We ran r²SCAN on Ti4AlGa (space group Cmmm) (on the lattice of V4AlGa) and found that its mean NN distance is 2.617 Å and its ⟨d$_{NN}$⟩ (Ti site, 9-fold coordination) is 2.652 Å.

When Ga$_{4}$AlNSb$_{4}$ (space group R3m, no. 160) is calculated with r²SCAN+SOC, the density of states N(E) averaged over approximately E$_{F}$ ± 0.2 eV is 0.094 states/eV per atom.

When Ga$_{2}$HgMnSr (space group P4/mmm, no. 123) is calculated with PBEsol+SOC, the density of states N(E) averaged over approximately E$_{F}$ ± 0.2 eV is 0.386 states/eV per atom, the largest local magnetic moment (spin contribution) is 1.375 μ_B and the maximum absolute m$_{orb}$ over all atomic sites is 0.010 μ_B.

In the lab, unstrained Si3N4 (cubic spinel, Fd-3m) shows a band gap of 4.8 eV (powder, soft X-ray absorption and emission spectroscopy). When spinel Si$_{3}$N$_{4}$ (under biaxial strain of +3% in the (111) plane) is calculated with DD-RSH-CAM, the calculated energy gap is 4.58 eV.

When LaZn4 (space group Cmcm) (+1.8% shear strain between [001] and [100]) is calculated with r²SCAN, the density of states N(E) averaged over approximately E$_{F}$ ± 0.2 eV is 0.538 states/eV per atom, the strain-induced change in total energy is 1.092 meV per atom and the τ$_{shear}$ is 0.987 GPa.

When Cs2BaPb2Te4 (space group C2/m) is calculated with evGW0@r²SCAN, the calculated minimum direct band gap is 1.633 eV.

When Ni$_{4}$Co$_{4}$Mn (space group I4/mmm, no. 139) is calculated with GGA-PBEsol, the stiffness matrix element C13 is 171.7 GPa, the stiffness matrix element C33 is 274.3 GPa, the stiffness matrix element C44 is 154.7 GPa, the largest local magnetic moment (spin contribution) is 2.923 μ_B, the ν$_{H}$ is 0.294 and the longitudinal acoustic velocity (polycrystalline average) is 6.105 km/s.

When ZnMnIn$_{2}$F$_{6}$ (space group Fm-3m, no. 225) is calculated with r²SCAN, the calculated energy gap is 2.49 eV.